Within PBE+U, Li3AgMn2F12 (space group No. 147) is found to have a magnetic moment of 0.33 Bohr magnetons per atom. Within SevenNet-l3i5+D3(BJ) (machine-learned potential), rock-salt ZnO (space group No. 225) is found to have a bulk modulus K of 179 GPa. In experiments on ZnO (Fm-3m), the bulk modulus is 191 GPa (powder, 300 K, X-ray P-V-T Birch-Murnaghan fit).